Simulation summary

Pd6In5Sn3 (Cm) | PET-OMAD-S (machine-learned potential) | volume: 21 A^3/atom
VTc (#221) | MACE-MPA-0 (machine-learned potential) | volume: 14 A^3/atom [experiment: volume = 13.77 Å³/atom (diffraction)]
Sc3AuAl2 (#123) | DFT (PBEsol) | volume: 19 A^3/atom
Pb5Se4Te (Immm) | r2SCAN meta-GGA | volume: 31 A^3/atom
BaCa2MgSnSiO8 (#143) | rigid-ion Morse (force field) | volume: 14 A^3/atom
LaSi (Cmcm) | DFT (PBEsol) | volume: 25 A^3/atom [experiment: LaSi (Pnma): volume = 25.16 Å³/atom (diffraction)]
Rb5Cl4I (C2/m) | DFT (PBEsol) | volume: 38 A^3/atom
Pd2AgAuZn (#63) | DFT (PBEsol) | volume: 15 A^3/atom
Ni2ZrGe2 (#139) | r2SCAN meta-GGA | volume: 15 A^3/atom
LiCa2Y3S6 (C2/m) | WC | volume: 21 A^3/atom
Y2SiI2 (#166) | rev-vdW-DF2 | volume: 32 A^3/atom
Sr3PbTe4 (#123) | r2SCAN+rVV10 | volume: 36 A^3/atom
Sr3Nb2O8 (#166) | SevenNet-l3i5+D3(BJ) (machine-learned potential) | volume: 16 A^3/atom
ZrAuCuNi3 (#160) | DFT (PBEsol) | volume: 13 A^3/atom
Pd2CuAl (Pmmm) | DFT (PBEsol) (remark: doubtful: it relaxed to a cell whose proportions differ from the given one's by over 8%) | volume: 13 A^3/atom
Hf4TaN4 (I4/m) | DFT (PBEsol) | volume: 12 A^3/atom